First-principles data

DFT-r2SCAN gives cubic LiNbIrSn (F4̄3m) a ρ_calc of 10.62 g/cm3, an energy above the convex hull of competing phases of 180 meV per atom, a cohesive energy (E_coh) of 4.99 eV per atom and a total DOS at the Fermi energy of 0.52 per eV per atom.
DFT-r2SCAN predicts that Li4Pt5O12 (P-1) has a high-frequency dielectric constant ε∞ (r2SCAN) of 5.41.
r²SCAN+rVV10 predicts that RhPo6Cl3 (R-3c) has a volume of 31.3 Å^3/atom.
DFT-r2SCAN predicts that orthorhombic EuSeO₃ (Ama2) (remark: the magnetic order is undecided) has a largest site-resolved magnetic moment of 6.73 μ_B, a Js of 0.00 T and an energy by which FM order is favored over the best competing order of -1 meV per magnetic atom.
DFT-PBE gives trigonal barium antimonate (P3̄1m) a theoretical min. direct gap of 3.07 eV.
DFT-r2SCAN gives hexagonal NaIn₂ (P6₃/mmc) a magnetization M of 0.00 Bohr magnetons per atom.
DFT-HSE06 gives hexagonal iron(III) fluoride (P6₃22) a volume of 12.0 Å^3/atom. Measurements on FeF3 (R-3c) find a volume of 12.98 Å³/atom (diffraction).
DFT-r2SCAN predicts that tetragonal LuCr₂Si₂ (I4/mmm) (no spin) has a volume of 15.0 Å^3/atom.
DFT-r2SCAN predicts that CsCu(ClO4)Cl2 (Cmcm) has a ΔHf of -0.72 eV per atom.
r²SCAN+D4 gives rhombohedral (POCl₃)(Cl₂) (R3m) a volume of 26.5 Å^3/atom.
DFT-r2SCAN gives tetragonal Ba₂SnTcO₆ (P4/mmm) a volume of 13.6 Å^3/atom.
HSEsol predicts that tetragonal KLiCdS₂ (I4̄m2) has a magnetization M of 0.00 Bohr magnetons per atom.
r²SCAN+U gives triclinic ScVCl₂F₄ (P1) a K0 of 33 GPa.
DFT-r2SCAN predicts that tetragonal Be₄AlPS₄ (I4̄) has a ΔHf of -1.02 eV per atom.
r²SCAN0 predicts that Cs2LiLuCl6 (Fm-3m) has a theoretical electronic band gap of 7.83 eV.
r²SCAN+U predicts that tetragonal CdNi₂F₆ (P4₂/mnm) has a ρ_calc of 5.11 g/cm3 and an energy above the convex hull of competing phases of 31 meV per atom.